| formula | space group | case | theory | remark | result | experimental value |
|---|---|---|---|---|---|---|
| (11-20) anti-CdCl2-type caesium oxide surface | R-3m, #166 | t_film = 6.2 Å | PBEsol | - | electron affinity 1.5 eV | Cs2O (R-3m): electron affinity 0.6 eV (n-type) |
| (001) silicon surface | - | hydrogen-terminated film, 6.8 Å thick | PBE | - | electron affinity 3.6 eV | - |
| Al4PAs2Sb | Cmmm | - | GFN1-xTB (tight binding) | - | V/N 17 Å³ per atom | - |
| chromium(III) oxychloride | Pmmn, #59 | freestanding sheet, 1-layer | PBE | - | electron affinity 4.8 eV | - |
| Ge1 Hf3 O8 | P-43m, #215 | neutral fluorine in an interstitial position (F_{i}), 24 atoms/cell | PBE | - | net μ_spin per cell 0.996 Bohr magnetons; maximum spin magnetic moment on a single atom 0.096 Bohr magnetons | - |
| As1 Li6 Sb1 | R-3m, #166 | neutral arsenic vacancy (V_{As}), 32 atoms/cell | LDA | doubtful: the moment doesn't fit the electron count, so bands are partly filled on this k-mesh | net μ_spin per cell 0.871 Bohr magnetons; maximum spin magnetic moment on a single atom 0.017 Bohr magnetons | - |
| Al6 As1 P1 Sb4 | Pm, #6 | - | HSE06@PBE | - | calculated E_g 1.2 eV | - |
| Al1 Au1 Te2 | R3m, #160 | - | PBEsol | - | unit-cell edge length a 4.461 Å; c 21.00 Å; volumetric mass density 6.595 g/cm³; nearest-neighbor distance averaged over all atoms 2.637 Å; shortest nearest-neighbor distance 2.571 Å | - |
| B2 CoAl | Pm-3m | - | r2SCAN | - | electronic DOS in a window of about ±0.2 eV centered on the Fermi energy 0.329 states/eV per atom; average Fermi velocity 3.418 10⁵ m/s | - |
| (11-20) Al1 As1 B1 Sb1 surface | R3m, #160 | t_film = 7.7 Å | r2SCAN | - | electron affinity 4.4 eV | - |
| Mo1 Si6 W2 | C222, #21 | - | PBEsol | - | V/N 13 Å³ per atom | - |
| Ge1 Si3 Ti2 | C222, #21 | substitutional gallium on the silicon site (Ga_{Si}) (next to 3 Ge, 6 Si and 5 Ti), 1 of 12 replaced | r2SCAN | - | electronic DOS in a window of about ±0.4 eV centered on the Fermi energy 0.372 states/eV per atom | - |
| niobium diselenide | - | neutral niobium vacancy (V_{Nb}) in a sheet, 36 atoms/cell | PBEsol | - | thickness between the outermost atoms 3.346 Å; mean radial shift ⟨Δr⟩ of the defect's first neighbours (negative if inward) -0.076 Å; maximum atomic displacement in the host lattice 0.083 Å | - |
| Hf1 N2 W1 | P-6m2, #187 | - | PBEsol | - | electronic DOS in a window of about ±0.2 eV centered on the Fermi energy 0.177 states/eV per atom; average Fermi velocity 2.758 10⁵ m/s | - |
| epsilon-Ti2N | P42/mnm | neutral N vacancy, 24-atom cell, N-rich | SevenNet-l3i5 (machine-learned potential) | - | defect formation enthalpy ΔH_f 4.7 eV | - |
| Ga2TeSe | P63mc | sheet, 1 layer | PBE+D3(BJ) | - | calculated E_g 1.3 eV | GaTe0.5Se0.5 (alloy, monoclinic, C2/m): band gap 1.8 eV (nanostructure, photoluminescence) |
| HfTiZr2O8 | I-42m | neutral Hf interstitial, 24-atom cell | r2SCAN | - | calculated largest energy gap near the Fermi level 2.788 eV; calculated highest occupied to lowest unoccupied eigenvalue gap 0.251 eV | - |
| As1 Bi1 Ca4 | I4mm, #107 | substitutional nickel on the arsenic site (Ni_{As}), 1 of 5 replaced | MACE-MPA-0 (machine-learned potential) | - | substitutional energy 3.2 eV | - |
| Cd2 Hg3 Mg5 S8 Se1 Te1 | Pm, #6 | - | MACE-MPA-0 (machine-learned potential) | - | incompressibility 46 GPa | - |
| Li1 Sb1 Se2 | P21/m, #11 | substitutional germanium on the antimony site (Ge_{Sb}), 25% Ge-doped | PBE | - | unit-cell edge length a 5.624 Å; unit cell dimension b 5.624 Å; c 5.968 Å; mean dopant–neighbour distance over the 4 closest atoms 2.699 Å; relative change in volume per atom -4.632 % | - |
| MnFePtNi | P4mm | (110) surface, 11.4 Å film | PBEsol | - | magnetization M 1.9 Bohr magnetons per atom | - |
| magnesium silicon phosphide | Pna21, #33 | - | PBEsol | doubtful: it includes the strain energy of another functional's geometry | formation enthalpy -0.4 eV atom⁻¹ | - |
| tetragonal tin monoxide | - | freestanding sheet, 1-layer | PBE+D3(BJ) | - | formation enthalpy -1.2 eV atom⁻¹ | - |
| (101) Co1 Ni1 Si4 surface | P4/mmm, #123 | t_film = 12.3 Å | PW91 | - | calculated E_g 0.0 eV | - |